Calculated properties

[PET-OMat-S (machine-learned potential)] orthorhombic HfSi2V [Pmn21]: atomic volume = 15.1 Å3/atom
[PBEsol] Ga2BSb3 [P3m1]: atomic volume = 24.8 Å3/atom
[PBE+D3(BJ)] rhombohedral NbSeTe [R3m]: atomic volume = 23.1 Å3/atom
[GFN1-xTB (tight binding)] orthorhombic Ir7Pt [Cmmm]: atomic volume = 15.6 Å3/atom
[PBE] α-Zr: atomic volume = 23.4 Å3/atom; vs experiment: volume 23.28 Å³/atom (diffraction)
[PET-OMat-S (machine-learned potential)] rhombohedral P3Sn [R-3m]: atomic volume = 21.5 Å3/atom; vs experiment: volume 20.65 Å³/atom (diffraction)
[PBEsol] tetragonal AuFeV2 [P4/mmm]: atomic volume = 13.4 Å3/atom
[PET-MAD-S 1.6 (machine-learned potential)] monoclinic Co2O4PdPt [P2/m], +0.75% isotropic strain within the (010) plane: atomic volume = 10.3 Å3/atom
[PBEsol] rutile-type CoF2: atomic volume = 11.4 Å3/atom; vs experiment: volume 11.68 Å³/atom (293 K, diffraction)
[PET-OMAD-S (machine-learned potential)] tetragonal BiBr6Cs2Cu [P4/mmm]: atomic volume = 33.7 Å3/atom
[r2SCAN+D3(BJ)] trigonal NbRe3S5Se3 [P3m1]: atomic volume = 19.3 Å3/atom
[PBEsol] rhombohedral ordered CsTlI1.5Cl1.5 [R3m], -0.5% isotropic strain within the (0001) plane: atomic volume = 39.7 Å3/atom
[r2SCAN] MgSnN2 [R3m]: atomic volume = 14.1 Å3/atom
[SevenNet-0 (machine-learned potential)] Ge3Si3N8 [C2]: atomic volume = 10.6 Å3/atom
[GFN1-xTB (tight binding)] AlP [P-6m2]: atomic volume = 18.2 Å3/atom
[PBEsol] cubic Br6NbTi [Fm-3m], at p = 1 GPa: atomic volume = 32.0 Å3/atom
[PBE] tetragonal ordered Hf0.5Ti0.5N [P4/mmm], at p = 6 GPa: atomic volume = 10.6 Å3/atom
[PET-OMat-S (machine-learned potential)] trigonal LiNaNbSe2 [P3m1]: atomic volume = 22.5 Å3/atom
[GFN1-xTB (tight binding)] hexagonal BP [P-6m2]: atomic volume = 15.9 Å3/atom; vs experiment: BP (F-43m): volume 11.68 Å³/atom (diffraction)
[PBEsol] TaAg [P4/nmm]: atomic volume = 17.3 Å3/atom
[PET-MAD-S 1.6 (machine-learned potential)] trigonal Al5GaP6 [P31m]: atomic volume = 20.5 Å3/atom
[PBEsol] orthorhombic O6TiZr2 [Immm], at p = 4 GPa: atomic volume = 10.1 Å3/atom
[PBE] Cs2Zn3N2S [P6/mmm]: atomic volume = 31.3 Å3/atom
[EAM (force field)] monoclinic AgAuNi2 [P2/m]: atomic volume = 14.4 Å3/atom